Computed values

According to r²SCAN+rVV10, the (001) surface of TiSeI (space group P21/m) has an E_surf of 0.1 J/m^2.
According to r²SCAN+rVV10, Li2BaMg2Si2 (space group R-3m, no. 166) has a shear modulus of 35 GPa and a tensile modulus of 83 GPa.
At the r2SCAN level, Mo2O4(P2O7) (space group Pnma, no. 62) shows an enthalpy of formation of -2.2 eV per atom.
Measurements on NbSi2 (P6222) find a work function of 4.34 eV. According to r2SCAN, the (10-12) hexagonal NbSi2 surface has a workfunction of 4.8 eV.
At the r2SCAN level, La2BiN (space group P21/m) (no spin) shows a theoretical density of 7.46 g/cm^3 and a cohesive energy (E_coh) of 5.23 eV per atom.
According to r2SCAN, the (0001) surface of BaPd3Tl2 (space group P6mm) has an E_surf of 0.9 J/m^2.
At the band alignment (HSE06, as a correction to r²SCAN) level, the (110) GaTiTaO6 surface (space group P4_2nm, no. 102) shows a HSE06 conduction band offset relative to InP of -0.72 eV, a hole barrier height Φh from InP (HSE06) of 2.93 eV and a limiting energy barrier from InP at the lowest-energy facet with the HSE06 hybrid functional of -0.72 eV.
At the G₀W₀@r²SCAN level, zincblende ZnTe shows a calculated Eg,dir − Eg (G0W0, no excitonic effects) of 0.00 eV.
At the r2SCAN level, Bi23TcTe24Se24 (space group Cm, no. 8) (remark: the magnetic order is undecided) shows a magnetic moment per atom of 0.1 Bohr magnetons per atom.
According to the study of a defect (r²SCAN, against HSE06's band edges), V on Sc's site in B-type Sc2O3 (space group C2/m) has a defect formation energy at mid-gap under the most favorable growth conditions of 0.36 eV.
According to the Bethe-Salpeter equation (on r²SCAN's bands, from HSE06's gap), monoclinic AlNbO4 (gap: HSE06) has an E_opt (lowest bright exciton, band gap from HSE06) of 4.30 eV.
According to r²SCAN+rVV10, the (111) BaTeS3 surface (space group Pnma, no. 62) has an IE (semilocal DFT) of 5.89 eV and a depth of the conduction band minimum below the vacuum level in semilocal DFT of 3.76 eV.
At the r2SCAN level, Ca3Cu8Sn4 (space group P63mc) shows a F adsorption energy (r2SCAN) of -2.675 eV.
According to r2SCAN, the (101) Nb5ZnSb2 surface (space group I4/mcm, no. 140) has an E_surf of 1.7 J/m^2.
According to r2SCAN, ZnHfN2 (space group P3m1, no. 156) has a shear modulus of 94 GPa and a tensile modulus of 243 GPa.
According to r2SCAN, the (001) Mn5Fe5Ga2 surface (space group Cm, no. 8) has an E_surf of 1.7 J/m^2.
When CaO (Fm-3m) is measured, the volume is 13.92 Å³/atom (300 K, diffraction). At the r²SCAN+U+rVV10 level, rocksalt CaO (space group Fm-3m, no. 225) (spin-paired calculation) shows a volume of 14 Å³ per atom.
At the r2SCAN level, ScZr2N3 (space group P6_3mc, no. 186) shows a shear modulus of 172 GPa and a tensile modulus of 418 GPa.
According to r2SCAN, AgHg2GaSe4 (space group I-42m) has a bulk elastic modulus of 53 GPa.
At the r2SCAN level, Sc2VRe3 (space group R-3m) (remark: the magnetic order is undecided) shows a maximum local magnetic moment of 0.21 Bohr magnetons, a net magnetization of 0.02 T, a Fermi-level spin polarization magnitude of 4 % and a magnetic energy difference ΔE = E_other − EFM (lowest-energy other order) of 2 meV per magnetic atom.
At the r²SCAN+rVV10 level, Sr3Hf2O7 (space group Pbcn) shows a bulk elastic modulus of 146 GPa.
At the r²SCANh level, CaMg2Sb2 (space group P-3m1, no. 164) shows a calculated electronic band gap of 1.6 eV.
According to HSE06, Cu8GeS6 (space group Pmn2_1, no. 31) has a calculated electronic band gap of 1.7 eV.
At the r2SCAN level, Hf8O15 (space group P1, no. 1) (spin-paired calculation) shows a volume of 12 Å³ per atom.